Calculated properties

formula, symmetry, system, method, remark, result, experiment
monoclinic NbO4Sc, No. 14, -, DFT (PBEsol), -, "orientationally averaged electronic relative permittivity ε_r,∞ 5.887; n_∞ (orientational average) 2.426", -
hexagonal C2Y, No. 191, cell parameters taken from YB2, r2SCAN-L, -, density of electronic states g(E) within roughly 0.2 eV on either side of the Fermi level 0.432 states/eV per atom; mean Fermi velocity ⟨v_F⟩ 6.833 10⁵ m/s, -
monoclinic GaInS2, No. 8, -, DFT-LDA, -, hole effective mass m_h* harmonically averaged over directions 0.338 m0, -
B3 AlP, -, (111)-plane biaxial strain: +1.5%, r2SCAN0, -, "computed direct gap E_g,dir 4.853 eV", "unstrained AlP (zincblende, F-43m): smallest direct gap = 3.62 eV (300 K, excitonic gap, photoluminescence)"
trigonal Al2S3Y, No. 164, -, hybrid DFT (HSE06), without LO-TO splitting, highest optical phonon frequency at Γ 357 cm⁻¹, -
rhombohedral In2Se4Zn, No. 160, -, r2SCAN+D3(BJ), -, cell volume per atom 26.1 A^3/atom, In2Se4Zn (I-4): volume = 26.60 Å³/atom (diffraction)
Sc5Al3N8, R-3m, -, DFT (PBEsol), -, bulk modulus B 227 GPa, -
tetragonal Ba3GaO5, No. 140, -, SCAN+rVV10, -, cell volume per atom 16.9 A^3/atom, -
monoclinic GeSi3TiZr, No. 5, -, DFT (r2SCAN), -, cell length a 4.999 angstrom; b 8.589 angstrom; c-axis lattice parameter 5.065 angstrom; calculated density 5.193 g cm⁻³; mean nearest-neighbour (NN) spacing 2.615 angstrom; avg. distance from Zr to its 10 NNs 2.789 angstrom, -
AlCl3, R-3, at 3 GPa, r2SCANh, -, "computed direct gap E_g,dir 6.945 eV", -
monoclinic AsCaN, No. 11, -, DFT (PBEsol), -, cell volume per atom 18.0 A^3/atom, -
GdCuO2, P63/mmc, at 3 GPa, hybrid DFT (HSE06), -, net magnetization 1.75 μ_B/atom, -
trigonal Hg3S5Se3Zn5, No. 156, (0001)-plane biaxial strain: +2.4%, DFT (PBEsol), without LO-TO splitting, highest optical phonon frequency at Γ 318 cm⁻¹, -
delta-NbNi3, -, (010)-plane biaxial strain: +1.6%, rev-vdW-DF2, -, cell volume per atom 12.5 A^3/atom, unstrained NbNi3 (Pmmn): volume = 12.44 Å³/atom (diffraction)
triclinic MgSe2Te3Zn4, No. 1, -, DFT (PBEsol), -, cell volume per atom 26.5 A^3/atom, -
trigonal CaCd2P2, No. 164, -, r2SCAN-L, -, cell volume per atom 22.5 A^3/atom, volume = 22.28 Å³/atom (diffraction)